compound, space group, case, measured, functional, calculated band gap [eV]
CsKNb2O6, R3m, -, -, DD-r2SCANH with spin-orbit coupling, 4.94
α-Li3BN2, -, -, -, HSE, 4.67
SiO2, R-3, -, SiO2 (amorphous): band gap 8.9 eV (approximate), r²SCAN, 6.44
HfF4, P4_2/m, -, -, r²SCAN, 6.62
AgYTe2, P3m1, -, -, HSE, 1.72
Li4MgP2, R3m, -, -, HSE, 1.98
K6PdTe2, P-6, -, -, HSE, 1.31
Cs2TlSb, Fm-3m, -, -, HSE, 0.59
RbAgCrO4, P3m1, -, -, HSE, 3.33
KAcSn2O6, Cm, -, -, r²SCAN, 2.16
2H-MoTe2, -, start: r²SCAN, band gap 0.83 eV (2H hexagonal), GW (G₀W₀@r2SCAN), 0.99
CaCeV2O8, I-4m2, -, -, HSE, 3.30
NaLiTe, P4/nmm, -, -, HSE, 3.12
MgGa2Te4, I-4, -, -, DD-RSH-CAM with spin-orbit coupling, 2.15
Mn4Se3S, Pmm2, -, -, r2SCAN+rVV10, 1.02
KMn2SbSe, I4mm, -, -, r2SCAN+rVV10, 0.61
NaGa(SeO3)2, Pnma, -, -, r²SCAN, 4.08
GaBr2O4(ClO2), P1, -, -, GW (G₀W₀@r2SCAN), 4.83
KLi3TiSe4, R3m, -, -, r2SCAN+rVV10, 2.60
ilmenite NaSbO3, R-3, -, band gap 3.6 eV (ilmenite), HSE, 4.69
Au3Tl2Sb2, P2/m, -, -, r²SCAN, 0.00
Li2TiTeO6, R3, -, Li2TiTeO6 (Pnn2): band gap 3.67 eV, r²SCAN, 2.95
Ca3SiO, Pnma, -, "band gap 0.87 eV (powder, diffuse reflectance)", HSE, 0.62
LaAlO3, I4/mcm, -, LaAlO3 (amorphous): band gap 5.6 eV, r²SCAN, 4.06